First-principles data

formula; symmetry; system; experiment; functional; remark; result
C5Hf8; #166; -; -; SCAN; doubtful: the average over energy may be far from the value at the Fermi level itself, and can even change the other way; density of states within about 0.4 eV of the Fermi level 0.362 states/eV per atom
AlGaN2O8; #5; -; -; GGA-PBE; -; volume 11.1 Å³/atom
Ge3C; P-4m2; -; -; PET-OMAD-S (machine-learned potential); -; volume 16.8 Å³/atom
Ge2HfZr; #71; -; -; PET-OMat-S (machine-learned potential); -; volume 19.2 Å³/atom
CaPbTi2O6; Pmm2; on the lattice of SrPbTi2O6; Ca0.50Pb0.50TiO3 (alloy): static permittivity = 525 (298 K, approximate, ~80 nm thick polycrystalline film); GGA-PBE; -; static permittivity 23.3
Pb2SnNbO6; P4/mmm; -; -; SevenNet-l3i5 (machine-learned potential); -; volume 14.0 Å³/atom
hexagonal BaCl2; -; -; -; GGA-PBE; -; calculated band gap 4.57 eV
NbTa5; #10; -; -; GGA-PBEsol; without LO-TO splitting; top optical phonon 174 cm-1
ZnSiP2; P3m1; -; ZnSiP2 (I-42d): formation enthalpy = -123.9 kJ/mol; r2SCAN+rVV10; -; energy of formation -0.24 eV/atom
Ge7Sn; #156; -1.5% (0001) biaxial strain; Ge0.875Sn0.125 (alloy, diamond cubic, biaxially strained, Fd-3m): highest zone-centre phonon = 295 cm⁻¹ (film, 125 K, Raman spectroscopy); SevenNet-l3i5 (machine-learned potential); without LO-TO splitting; top optical phonon 229 cm-1
Hg3K2S8Sn2; #5; -; -; GGA-PBEsol; -; energy of formation -0.55 eV/atom
Heusler Rh2CuSn; Fm-3m; +1.2% biaxial strain in the (001) plane; -; GGA-PBEsol; without LO-TO splitting; top optical phonon 210 cm-1